Calculated properties

Task: estimate the PET-OMat-S (machine-learned potential) result for L12 Cu3Ag (Pm-3m).
Answer: aggregate compressional wave velocity V$_{P}$ 4.329 km/s, v$_{t}$ (polycrystal) 2.026 km/s and Debye temperature from elastic wave velocities 286.6 K

Q: What does DFT (r2SCAN) give for MnFe$_{4}$Pt$_{3}$Pd$_{4}$ (Pmmm) (using the MnFe$_{4}$Pt$_{3}$Ni$_{4}$ cell parameters)?
A: The aggregate compressional wave velocity V$_{P}$ is 5.775 km/s, the v$_{t}$ (polycrystal) is 2.799 km/s and the Debye temperature from elastic wave velocities is 401.2 K.

Q: What does SevenNet-0 (machine-learned potential) give for Cd$_{6}$TiO$_{8}$ (Fm$\bar{3}$m)?
A: The aggregate compressional wave velocity V$_{P}$ is 5.090 km/s, the v$_{t}$ (polycrystal) is 2.341 km/s and the Debye temperature from elastic wave velocities is 325.9 K.

Task: estimate the MACE-MPA-0 (machine-learned potential) result for Ba2AlSbO6 (Fm-3m).
Answer: aggregate compressional wave velocity V$_{P}$ 6.203 km/s, v$_{t}$ (polycrystal) 3.523 km/s and Debye temperature from elastic wave velocities 493.9 K

Task: estimate the PET-OMat-S (machine-learned potential) result for MgPt$_{4}$Ag (F$\bar{4}$3m).
Answer: aggregate compressional wave velocity V$_{P}$ 3.804 km/s, v$_{t}$ (polycrystal) 1.674 km/s and Debye temperature from elastic wave velocities 216.5 K

Q: What does DFT (r2SCAN) give for YAuPd$_{4}$ (F$\bar{4}$3m)?
A: The aggregate compressional wave velocity V$_{P}$ is 4.439 km/s, the v$_{t}$ (polycrystal) is 2.228 km/s and the Debye temperature from elastic wave velocities is 287.4 K.

Task: estimate the hybrid DFT (HSE06) result for IrGe (P63/mmc).
Answer: aggregate compressional wave velocity V$_{P}$ 4.791 km/s, v$_{t}$ (polycrystal) 2.360 km/s and Debye temperature from elastic wave velocities 313.0 K
Measurements on IrGe (orthorhombic MnP-type, Pnma) find a Debye temperature of 158 K (ceramic, calorimetric, low-temperature specific heat fit below 6 K).

Task: estimate the PET-OMat-S (machine-learned potential) result for Fe$_{7}$InN$_{2}$ (Fm$\bar{3}$m).
Answer: aggregate compressional wave velocity V$_{P}$ 5.729 km/s, v$_{t}$ (polycrystal) 2.746 km/s and Debye temperature from elastic wave velocities 409.4 K

Task: estimate the MACE-MPA-0 (machine-learned potential) result for V$_{2}$Pt$_{6}$B (Fm$\bar{3}$m).
Answer: aggregate compressional wave velocity V$_{P}$ 4.050 km/s, v$_{t}$ (polycrystal) 1.563 km/s and Debye temperature from elastic wave velocities 215.3 K

Q: What does hybrid DFT (HSE06) give for TaZnAl2 (P4/mmm)?
A: The aggregate compressional wave velocity V$_{P}$ is 5.536 km/s, the v$_{t}$ (polycrystal) is 3.225 km/s and the Debye temperature from elastic wave velocities is 428.4 K.

Task: estimate the MACE-MPA-0 (machine-learned potential) result for P$_{2}$Ir$_{2}$O$_{7}$ (Fd$\bar{3}$m).
Answer: aggregate compressional wave velocity V$_{P}$ 6.331 km/s, v$_{t}$ (polycrystal) 3.402 km/s and Debye temperature from elastic wave velocities 512.4 K

Q: What does DFT (PBEsol) give for MnFeGe$_{2}$ (P4/mmm) (using the MnFeSi$_{2}$ cell parameters)?
A: The aggregate compressional wave velocity V$_{P}$ is 7.114 km/s, the v$_{t}$ (polycrystal) is 3.415 km/s and the Debye temperature from elastic wave velocities is 523.9 K.